* hexagonal BaIr3B2 (space group #191): PBEsol lattice constant a 5.751 Å, lattice constant c 2.929 Å, density 14.56 g/cm³, mean distance to the nearest neighbour 2.333 Å
* PdSe2 (space group P21/c), -1% biaxial strain in the (001) plane: rVV10 lattice constant a 4.197 Å, lattice constant b 5.866 Å, lattice constant c 6.028 Å, density 6.424 g/cm³, mean distance to the nearest neighbour 2.481 Å, shortest distance from Pd to its first shell of neighbours 2.510 Å; vs measured: unstrained PdSe2 (distorted pyrite-type orthorhombic, Pbca): density 6.77 g/cm³
* NiAs-type TiSe (space group P63/mmc), +2% biaxial strain in the (11-20) plane: r2SCAN lattice constant a 3.464 Å, lattice constant c 6.881 Å, density 6.004 g/cm³, mean distance to the nearest neighbour 2.618 Å, shortest distance from Ti to its first shell of neighbours 2.618 Å, longest distance from Ti to its first shell of neighbours 2.637 Å; vs measured: unstrained TiSe (NiAs type, P63/mmc): a = 3.572, c = 6.205 Å
* tetragonal Cs2GeF2Cl4 (space group #139), 4 GPa: r2SCAN lattice constant a 6.538 Å, lattice constant c 9.901 Å, density 4.067 g/cm³, mean distance to the nearest neighbour 2.359 Å, shortest distance from F to its first shell of neighbours 1.816 Å, longest distance from F to its first shell of neighbours 1.816 Å
* orthorhombic LaNi4Si (space group #65): r2SCAN lattice constant a 5.213 Å, lattice constant b 8.229 Å, lattice constant c 3.953 Å, density 7.868 g/cm³, mean distance to the nearest neighbour 2.463 Å, mean distance from Si to its 8 nearest neighbours 2.400 Å
* orthorhombic Ta2NbGe6 (space group #21): r2SCAN lattice constant a 4.973 Å, lattice constant b 8.613 Å, lattice constant c 6.755 Å, density 10.22 g/cm³, mean distance to the nearest neighbour 2.661 Å
* monoclinic As4S5 (tetraarsenic pentasulfide) (space group #11): rVV10 lattice constant a 7.282 Å, lattice constant b 7.974 Å, lattice constant c 8.030 Å, density 3.335 g/cm³, mean distance to the nearest neighbour 2.304 Å, β of the conventional cell 100.8 °; vs measured: a = 7.98, b = 8.1, c = 7.14 Å (X-ray diffraction, on the paper's own axes), density 3.385 g/cm³ (uzonite)
* trigonal Hf2Zr2S3Se5 (space group #156), -1.5% isotropic strain within the (0001) plane: r²SCAN+D3(BJ) lattice constant a 3.668 Å, lattice constant c 24.44 Å, density 6.010 g/cm³, mean distance to the nearest neighbour 2.603 Å, shortest distance from Hf to its first shell of neighbours 2.536 Å, longest distance from Hf to its first shell of neighbours 2.662 Å
* rhombohedral TlScF6 (space group #148), uniaxial strain ε = +3.6% along [0001]: r2SCAN (remark: doubtful: two programs disagree under PBEsol) lattice constant a 5.229 Å, lattice constant c 15.25 Å, mean transverse strain -2.596 %
* tetragonal CaAl4 (space group #139): r2SCAN lattice constant a 4.331 Å, lattice constant c 11.20 Å, density 2.340 g/cm³, mean distance to the nearest neighbour 2.742 Å; vs measured: a = 4.36 Å (BaAl4 type); CaAl4 (phase not stated): density 2.33 g/cm³ (X-ray density)
* CuAl2-type diiron boride, 8 GPa: r2SCAN lattice constant a 5.039 Å, lattice constant c 4.189 Å, density 7.651 g/cm³, mean distance to the nearest neighbour 2.131 Å; vs measured: Fe2B (I4/mcm) at ambient pressure: density 7.3 g/cm³ (298 K); Fe2B (tetragonal, I4/mcm) at ambient pressure: a = 5.109 Å
* beta-Sn (space group I41/amd), -3% uniaxial strain along [110]: r2SCAN lattice constant a 5.801 Å, lattice constant c 3.236 Å, density 7.245 g/cm³, mean distance to the nearest neighbour 3.011 Å, shortest distance from Sn to its first shell of neighbours 3.011 Å, longest distance from Sn to its first shell of neighbours 3.236 Å; vs measured: unstrained Sn (white, tetragonal, I41/amd): a = 5.82, c = 3.17 Å, density 7.31 g/cm³ (298 K)
* orthorhombic Si2CN4 (space group #41), uniaxial strain ε = +1.2% along [100]: HSE06 lattice constant a 5.551 Å, lattice constant b 13.85 Å, lattice constant c 4.854 Å, density 2.211 g/cm³, mean distance to the nearest neighbour 1.488 Å, shortest distance from N to its first shell of neighbours 1.198 Å; vs measured: Si2CN4 (Aea2): a = 5.44, b = 13.58, c = 4.81 Å (powder, diffraction, on the paper's own axes)
* orthorhombic Sc2AgGa3 (space group #25), 8 GPa: r2SCAN lattice constant a 3.105 Å, lattice constant b 4.326 Å, lattice constant c 7.450 Å, density 6.753 g/cm³, mean distance to the nearest neighbour 2.608 Å, change in volume -7.304 %
* trigonal Zr2SnPtSe8 (space group #156): r²SCAN+D3(BJ) lattice constant a 3.774 Å, lattice constant c 23.94 Å, density 6.344 g/cm³, mean distance to the nearest neighbour 2.649 Å
* orthorhombic BaSeBr (space group #71), uniaxial strain ε = -1.5% along [010]: r2SCAN lattice constant a 4.655 Å, lattice constant b 6.094 Å, lattice constant c 15.57 Å, density 4.453 g/cm³, mean distance to the nearest neighbour 2.994 Å, shortest distance from Se to its first shell of neighbours 2.404 Å
* rhombohedral Ga3AlPAs3 (space group #160), -2.4% isotropic strain within the (11-20) plane: HSE06 lattice constant a 3.923 Å, lattice constant c 38.07 Å, density 4.740 g/cm³, mean distance to the nearest neighbour 2.384 Å, shortest distance from Ga to its first shell of neighbours 2.333 Å, longest distance from Ga to its first shell of neighbours 2.433 Å
* monoclinic Sn2PtS4Se2 (space group #12), -0.5% isotropic strain within the (100) plane: r²SCAN+D3(BJ) lattice constant a 13.14 Å, lattice constant b 3.666 Å, lattice constant c 8.803 Å, density 5.832 g/cm³, mean distance to the nearest neighbour 2.483 Å, shortest distance from S to its first shell of neighbours 2.388 Å
* 1T-tantalum disulfide (space group #164): r²SCAN+D3(BJ) lattice constant a 3.363 Å, lattice constant c 5.926 Å, density 7.012 g/cm³, mean distance to the nearest neighbour 2.464 Å, shortest distance from S to its first shell of neighbours 2.464 Å, longest distance from S to its first shell of neighbours 2.464 Å; vs measured: a = 3.365, c = 5.853 Å (1T, subcell, modified by charge density waves), density 7.16 g/cm³ (1s, x-ray)
* rhombohedral In2Sb2S3Se3 (space group #160), -1% isotropic strain within the (0001) plane: r²SCAN+D3(BJ) lattice constant a 3.895 Å, lattice constant c 56.11 Å, density 5.448 g/cm³, mean distance to the nearest neighbour 2.672 Å, shortest distance from Sb to its first shell of neighbours 2.646 Å, longest distance from Sb to its first shell of neighbours 2.977 Å
* rhombohedral NiSiO3 (nickel metasilicate) (space group #148), uniaxial strain ε = -2.25% along [0001]: HSE06 lattice constant a 4.723 Å, lattice constant c 13.32 Å, density 5.218 g/cm³, mean distance to the nearest neighbour 1.803 Å, shortest distance from Si to its first shell of neighbours 1.757 Å, longest distance from Si to its first shell of neighbours 1.816 Å
* TiV3 (space group Cmcm): r2SCAN lattice constant a 6.175 Å, lattice constant b 8.724 Å, lattice constant c 4.227 Å, density 5.854 g/cm³, mean distance to the nearest neighbour 2.562 Å
* triclinic H3F2 (space group #1), 3 GPa: r²SCAN+D3(BJ) (remark: doubtful) lattice constant a 3.523 Å, lattice constant b 3.520 Å, lattice constant c 6.794 Å, longest distance from H to its first shell of neighbours 0.993 Å
* monoclinic Zn4SeS2Te (space group #8), uniaxial strain ε = +3.6% along [100]: HSE06 lattice constant a 15.42 Å, lattice constant b 3.983 Å, lattice constant c 6.958 Å, density 4.751 g/cm³, mean distance to the nearest neighbour 2.422 Å, shortest distance from Se to its first shell of neighbours 2.457 Å
* rhombohedral CdAl4P4Se (space group #160): HSE06 lattice constant a 3.923 Å, lattice constant c 49.12 Å, density 3.220 g/cm³, mean distance to the nearest neighbour 2.396 Å
* monoclinic Ba2N2F (space group #15), -1% isotropic strain within the (001) plane: r2SCAN lattice constant a 13.77 Å, lattice constant b 4.139 Å, lattice constant c 7.079 Å, density 5.462 g/cm³, mean distance to the nearest neighbour 2.078 Å, shortest distance from N to its first shell of neighbours 1.282 Å
* triclinic Cs3RbAs4H4 (space group #1), 3 GPa: HSE06 lattice constant a 6.306 Å, lattice constant b 7.207 Å, lattice constant c 7.213 Å, density 4.553 g/cm³, mean distance to the nearest neighbour 2.028 Å, shortest distance from Cs to its first shell of neighbours 2.990 Å
* tetragonal PbSnSe2 (space group #123), -0.8% isotropic strain within the (001) plane: r2SCAN lattice constant a 4.283 Å, lattice constant c 6.110 Å, density 7.170 g/cm³, mean distance to the nearest neighbour 3.028 Å, shortest distance from Pb to its first shell of neighbours 3.028 Å, longest distance from Pb to its first shell of neighbours 3.055 Å
* cubic K2SiH6 (potassium hexahydridosilicate) (space group #225): HSE06 lattice constant a 7.812 Å, density 1.565 g/cm³, mean distance to the nearest neighbour 1.867 Å; vs measured: a = 7.843 Å (powder X-ray diffraction)
* rhombohedral Ca2RuGa3 (space group #166): r2SCAN lattice constant a 5.502 Å, lattice constant c 12.97 Å, density 5.722 g/cm³, mean distance to the nearest neighbour 2.821 Å, mean distance from Ca to its 16 nearest neighbours 3.221 Å
* TiHfTaGe6 (space group P2): r2SCAN lattice constant a 4.980 Å, lattice constant b 6.852 Å, lattice constant c 4.989 Å, density 9.474 g/cm³, mean distance to the nearest neighbour 2.676 Å, β of the conventional cell 119.8 °
* CsRbS (space group R-3m): PBEsol lattice constant a 5.526 Å, lattice constant c 27.33 Å, density 3.453 g/cm³, mean distance to the nearest neighbour 3.332 Å